First-principles data

GGA-PBEsol gives SnPb3Se2Te2 in C2/m an energy of formation of -0.4 eV/atom.

vdW-DF-C09 gives 2H-TaS2 (remark: without LO-TO splitting) a top optical phonon of 400 cm-1. As measured, TaS2 (P63/mmc) has a highest zone-centre phonon of 400 cm⁻¹ (2H, Raman spectroscopy).

GGA-PBEsol gives Ni2Ge in P63/mmc (on the lattice of Pt2Ge) (remark: doubtful: the k-mesh, or the interpolation on it, may be too coarse) a density of states within about 0.2 eV of the Fermi level of 0.858 states/eV per atom.

SevenNet-l3i5 (machine-learned potential) predicts that CoCuAg2 in P4/mmm has a volume of 15 Å³/atom.

GGA-PBE gives Cr5Cu4Ge4 in I4/m a net moment of 0.6 μB/atom.

r²SCAN gives Ru5Cu2Al7 in P4/mmm a volume of 13 Å³/atom.

PBE0 predicts that FeAs4 in C2/c (+1.5% biaxial strain in the (100) plane) (remark: doubtful: the step to a band edge, which was taken from another method's bands, may not hold here) has a calculated smallest direct gap of 2.477 eV.

r2SCAN+D3(BJ) predicts that tetradymite-type Sb2SeTe2 has a volume of 31 Å³/atom. Measurements on Sb2SeTe2 (R-3m) find a volume of 30.32 Å³/atom (302 K, diffraction).